According to PBE+U, Ba$_{2}$Mg$_{2}$FeF$_{10}$ (C2/m) has a net magnetic moment μ of 0.27 Bohr magnetons per atom.
At the PBEsol level, MnCoPt$_{3}$Pd$_{3}$ (P$\bar{4}$m2) (-3.6% [001] uniaxial strain) shows a net magnetic moment μ of 0.94 Bohr magnetons per atom.
According to r2SCAN, Fe (Im-3m) (started as Fmmm) has a net magnetic moment μ of 2.60 Bohr magnetons per atom. Experiment gives it a saturation moment per atom of 2.2 μB (bulk).
At the r2SCAN level, Li$_{2}$Cu$_{4}$FeO$_{4}$ (P4$_{2}$/nmc) shows a net magnetic moment μ of 0.36 Bohr magnetons per atom.
According to PBEsol, LiVF3 (R-3) (+0.5% biaxial strain in the (0001) plane) has a net magnetic moment μ of 0.00 Bohr magnetons per atom.
At the PBE level, awaruite (Ni$_{3}$Fe) shows a net magnetic moment μ of 1.20 Bohr magnetons per atom. When it is measured, the saturation moment per atom is 1.183 μB (magnetic induction).
According to PBEsol, PtCoAl$_{2}$ (Fm$\bar{3}$m) has a net magnetic moment μ of 0.24 Bohr magnetons per atom.
According to r2SCAN, CoAg$_{2}$Cu (P$\bar{6}$m2) (+0.5% equibiaxial strain in (0001)) has a net magnetic moment μ of 0.50 Bohr magnetons per atom.
According to r2SCAN, Cs$_{2}$Mn$_{2}$ZnO$_{4}$ (C2/c) has a net magnetic moment μ of 0.00 Bohr magnetons per atom.
According to PBE+U, Na$_{8}$Fe$_{5}$O$_{10}$ (Cm) has a net magnetic moment μ of 0.78 Bohr magnetons per atom.
At the LDA level, La$_{2}$CrMnS$_{6}$ (Fm$\bar{3}$m) shows a net magnetic moment μ of 0.69 Bohr magnetons per atom.
At the PBEsol level, MnTe (P6$_{3}$/mmc) ((0001) in-plane biaxial strain of +2%, no out-of-plane cell relaxation) shows a net magnetic moment μ of 0.00 Bohr magnetons per atom.
At the r2SCAN level, La$_{2}$TiFeO$_{6}$ (Amm2) shows a net magnetic moment μ of 0.40 Bohr magnetons per atom.
According to HSE06, BiCoO$_{2}$S (Pmm2) (P = 4.5 GPa) has a net magnetic moment μ of 0.00 Bohr magnetons per atom.
According to PBEsol+U, FePb$_{2}$TaO$_{6}$ (Pmna) (remark: not the ground state) has a net magnetic moment μ of 0.50 Bohr magnetons per atom.
According to r2SCAN, RbNa2CoO3 (Pmmn) has a net magnetic moment μ of 0.00 Bohr magnetons per atom.
At the PBE+D3(BJ) level, NiBrI (R3m) (+3% equibiaxial strain in (0001)) shows a net magnetic moment μ of 0.00 Bohr magnetons per atom.
At the PBE level, TaVO$_{4}$ (Cmmm) shows a net magnetic moment μ of 0.33 Bohr magnetons per atom.
According to WC, CoPd (R$\bar{3}$m) ((10$\bar{1}$0) in-plane biaxial strain of +1.5%, no out-of-plane cell relaxation) has a net magnetic moment μ of 1.10 Bohr magnetons per atom. As measured, unstrained CoPd (alloy, Fm-3m) has a saturation moment per atom of 1.165 μB (magnetic induction).
According to PBEsol, FeGe$_{2}$ (Fmmm) (under +3% shear between [100] and [001]) has a net magnetic moment μ of 0.00 Bohr magnetons per atom.
At the rVV10 level, FeNbS$_{4}$ (P$\bar{6}$m2) shows a net magnetic moment μ of 0.28 Bohr magnetons per atom.
According to r2SCAN, Cs3CuF5 (P4/mbm) (+1.5% uniaxial strain along [110]) has a net magnetic moment μ of 0.11 Bohr magnetons per atom.
According to PBEsol, ZrVSe$_{4}$ (P4/mmm) has a net magnetic moment μ of 0.32 Bohr magnetons per atom.
According to rev-vdW-DF2, VTiSSe$_{3}$ (P3m1) has a net magnetic moment μ of 0.16 Bohr magnetons per atom.
At the PBE level, VSi$_{5}$C$_{6}$ (P3m1) (ferromagnetic) shows a net magnetic moment μ of 0.05 Bohr magnetons per atom.
According to PBE+U, Ba$_{2}$VFeO$_{5}$ (Cc) has a net magnetic moment μ of 0.00 Bohr magnetons per atom.
According to r2SCAN, Sr$_{4}$Fe$_{4}$O$_{11}$ (Cmmm) (-3% [001] uniaxial strain) has a net magnetic moment μ of 0.92 Bohr magnetons per atom.
According to PBEsol, Mn$_{3}$Fe$_{3}$Ge$_{2}$ (P$\bar{6}$m2) (-3% [0001] uniaxial strain) has a net magnetic moment μ of 1.28 Bohr magnetons per atom.
According to r2SCAN, HfTi2VO8 (Pm) (+1.6% uniaxial strain along [100]) has a net magnetic moment μ of 0.08 Bohr magnetons per atom.
At the MS2 level, ordered Ba$_{0.5}$Sr$_{0.5}$MnO$_{3}$ (P$\bar{6}$m2) (ferromagnetic) shows a net magnetic moment μ of 0.60 Bohr magnetons per atom.
At the PW91 level, a 2D form of VSnSe$_{4}$ (ε$_{biax}$ = -0.75% in plane) shows a net magnetic moment μ of 0.16 Bohr magnetons per atom.
According to LDA, CrWCuGa (P4mm) (P = 12 GPa) has a net magnetic moment μ of 0.00 Bohr magnetons per atom.